Computed values

Compound, Symmetry, Theory, Computed band gap [eV], lab value
PbPtBa2, "Cmcm, no. 63", DFT (PBE), 0.00, -
BiSbIBr, C2/m, HSE06 hybrid DFT, 1.07, -
Ga8CoSc2, "P4/mmm, no. 123", r2SCAN meta-GGA, 0.00, -
MnH2, "Fm-3m, no. 225", r²SCANh, 0.00, -
MnHfH7, "R3m, no. 160", r2SCAN meta-GGA, 1.79, -
La2IrI2, R-3m, DFT (PBE), 0.00, -
Na2CdO2, P21/c, r2SCAN meta-GGA, 1.19, -
SnCu4S5, "I-4, no. 82", HSE06 hybrid DFT, 0.00, -
ScNaF4, "I41/amd, no. 141", HSE06 hybrid DFT, 7.98, -
ZnNiF5, C2, r²SCAN+U, 0.52, -
HgK6Cl8, "Fm-3m, no. 225", HSE06 hybrid DFT, 4.14, -
Bi2ZnMgCa, "P3m1, no. 156", r2SCAN meta-GGA, 0.06, -
Ru3As2P4, Pnnm, HSE06 hybrid DFT, 0.99, -
BaSr2F6, Immm, PBE0, 9.55, -
Lu4Y2O9, C2/m, HSE06 hybrid DFT, 5.53, -
ilmenite-type TaLiO3, -, r2SCAN meta-GGA, 5.00, TaLiO3 (R3c): band gap 4.8 eV
Fe2Mn3SiO8, "P3m1, no. 156", r²SCAN+U, 1.09, -
AgRbS, "Cmcm, no. 63", HSE06 hybrid DFT, 2.96, -
RbSbF6, "R-3, no. 148", HSE06 hybrid DFT, 8.11, -
InLaTe2, "Amm2, no. 38", HSE06 hybrid DFT, 0.40, -
Ni3MgGe2O8, "R-3m, no. 166", r²SCAN+U, 2.98, -
Al2Ru2La, "I4/mmm, no. 139", r2SCAN meta-GGA, 0.00, -
BeLiPO4, "Pc, no. 7", r²SCAN0, 9.67, -
ZnPbF6, "R-3, no. 148", HSE06 hybrid DFT, 4.13, -
CrOF3, "P42/mnm, no. 136", r²SCAN+rVV10, 0.00, -
SrBaSbI, "R3m, no. 160", HSE06 hybrid DFT, 1.70, -
VO5As, "P4/n, no. 85", r²SCAN+U, 2.49, -
MgK4Te3O12, "P1, no. 1", HSE06 hybrid DFT, 3.08, -
Co3Hf2F15, P2/m, r²SCAN+U, 0.62, -
ZnLi2O2, "P42/nmc, no. 137", r²SCANh, 4.05, -
TlCl, Cmcm, r2SCAN meta-GGA, 2.81, TlCl (Pm-3m): band gap 3.22 eV (indirect)
Li2ZnSnS4, Pc, HSE06 with spin-orbit coupling, 3.35, "band gap 2.87 eV (powder, diffuse reflectance)"